First-principles data

We ran HISS on K2AgRhH6 (P-3m1, trigonal) and found that its computed band gap is 3.61 eV.

When CsI2 (C2/m, monoclinic) (under biaxial strain of +2% in the (100) plane) is calculated with DFT (PBEsol), the volume is 53.5 Å³/atom.

When Nb2VAu (Ama2) is calculated with DFT (PBEsol), the magnetic moment is 0.26 μB/atom.

We ran WC on Zr3TiN (Pm-3m, cubic) (remark: without LO-TO splitting) and found that its highest zone-center phonon is 546 cm-1.

When TiNbTaN3 (Cm, monoclinic) is calculated with DFT (LDA) (remark: doubtful: it includes the strain energy of another functional's geometry), the formation energy is -1.90 eV/atom.

We ran DFT (r2SCAN) on Ti3MoRu2 (P4/mmm) and found that its density of states within about 0.2 eV of the Fermi level is 0.660 states/eV per atom, its Drude plasma energy (mean over directions) is 5.556 eV, its Drude plasma energy (in the basal plane) is 5.920 eV, its Drude plasma energy (along c) is 4.744 eV, its resistivity times mean free path, ρλ (mean over directions) is 9.153 10⁻¹⁶ Ω m² and its resistivity times mean free path, ρλ (in the basal plane) is 7.841 10⁻¹⁶ Ω m².

We ran DFT (r2SCAN) on Au5BiF8 (C2/m) (remark: doubtful) and found that its mean electronic relative permittivity is 6.691 and its long-wavelength refractive index (mean over directions) is 2.587.

We ran hybrid DFT (HSE06) on TiCu2Si (F-43m, cubic) (remark: without LO-TO splitting) and found that its highest zone-center phonon is 311 cm-1.

When CsH2SI (Pmma, orthorhombic) is calculated with hybrid DFT (HSE06) (remark: doubtful: it relaxed to a cell whose proportions differ from the given one's by over 8%), the formation energy is -0.80 eV/atom.

When VH4O2Cl2 (C2/m) is calculated with hybrid DFT (HSE06) (remark: not the ground state), the magnetic moment is 0.33 μB/atom.

We ran DFT (LDA) on Cd3Te2Se (Cmc21, orthorhombic) and found that its computed band gap is 0.38 eV.

Experiment gives unstrained In2Te3 (F-43m) a band gap of 1.0 eV (298 K). When Bi2Te3-type indium sesquitelluride (under uniaxial strain of +2.4% in the [0001] direction, other dimensions fixed) is calculated with HSE06+D3(BJ), the computed band gap is 0.00 eV.

When ScMn5 (F-43m, cubic) is calculated with hybrid DFT (HSE06) (remark: not the ground state; doubtful), the longitudinal speed of sound in a polycrystal is 4.548 km/s, the transverse speed of sound in a polycrystal is 2.611 km/s and the elastic Debye temperature is 322.4 K.

When CuZnBi (F-43m, cubic) is calculated with DFT (r2SCAN), the formation energy is 0.12 eV/atom.

When Pb2LaS3 (P-3m1, trigonal) is calculated with DFT (PBEsol), the density of states within about 0.2 eV of the Fermi level is 0.613 states/eV per atom, the elastic constant C11 is 61.49 GPa, the elastic constant C12 is 52.06 GPa, the elastic constant C13 is 42.28 GPa, the elastic constant C33 is 49.08 GPa and the elastic constant C44 is 25.10 GPa.

We ran DFT (PBEsol) on Cd2HgZnTe4 (P3m1, trigonal) (remark: without LO-TO splitting) and found that its highest zone-center phonon is 178 cm-1.

When Be2Zn3CdS4Te2 (P1) is calculated with DFT (r2SCAN), the density is 4.622 g/cm³, the mean distance to the nearest neighbour is 2.277 Å, the lattice constant a is 6.747 Å, the lattice constant b is 6.780 Å, the lattice constant c is 6.784 Å and the mean distance from S to its 4 nearest neighbours is 2.328 Å.

We ran DFT (PBEsol) on Li4NCl (R-3m, rhombohedral) and found that its volume is 12.3 Å³/atom.

As measured, CdO (Fm-3m) has a volume of 12.95 Å³/atom (diffraction). We ran DFT (r2SCAN) on rock-salt cadmium monoxide and found that its volume is 13.0 Å³/atom.

When Au2AgZn (P4/mmm, tetragonal) is calculated with DFT (r2SCAN), the lowest optical phonon at the zone centre (negative if imaginary) is 59.28 cm⁻¹.

When Y3GaInN5 (Imm2, orthorhombic) is calculated with DFT (r2SCAN) (remark: without LO-TO splitting), the highest zone-center phonon is 624 cm-1.

We ran EAM (force field) on Cu2AgAu (P2/m, monoclinic) and found that its shear modulus (Hill average) is 33.97 GPa, its Young's modulus (Hill average) is 94.04 GPa, its Poisson's ratio (Hill average) is 0.384, its longitudinal speed of sound in a polycrystal is 3.853 km/s, its transverse speed of sound in a polycrystal is 1.670 km/s and its elastic Debye temperature is 229.2 K.

When Mg5PdAl (P4/mmm, tetragonal) is calculated with DFT (r2SCAN), the formation energy is -0.23 eV/atom.

We ran hybrid DFT (HSE06) on TiRhGe (P63/mmc) and found that its lowest optical phonon at the zone centre (negative if imaginary) is 105.9 cm⁻¹.

We ran DFT (LDA) on V3S5Se (Cm, monoclinic) and found that its density of states within about 0.2 eV of the Fermi level is 0.567 states/eV per atom.

We ran DFT (PBEsol) on FrAgHgS2 (I-4m2, tetragonal) (remark: doubtful: the gap is so narrow that the bands may be inverted) and found that its electron effective mass is 0.09 m_e.

When YBi3S4Se2 (Pm) is calculated with DFT (LDA) (remark: doubtful: it includes the strain energy of another functional's geometry), the formation energy is -0.80 eV/atom.

When MnNi5P (P4/mmm, tetragonal) is calculated with DFT (PBEsol), the volume is 11.1 Å³/atom.

When InGaAl2As2Sb2 (P2, monoclinic) is calculated with hybrid DFT (HSE06), the computed band gap is 0.88 eV.

When TiV (Imma, orthorhombic) is calculated with hybrid DFT (HSE06), the computed band gap is 0.00 eV.

We ran DFT (PBEsol) on titanium monoaluminide (Pm-3m, cubic) (at the lattice parameters of FeAl) (remark: without LO-TO splitting) and found that its highest zone-center phonon is 483 cm-1.

When HgIn4As4Se (R3m) (on the lattice of HgIn4As4S) is calculated with HISS, the computed band gap is 0.80 eV.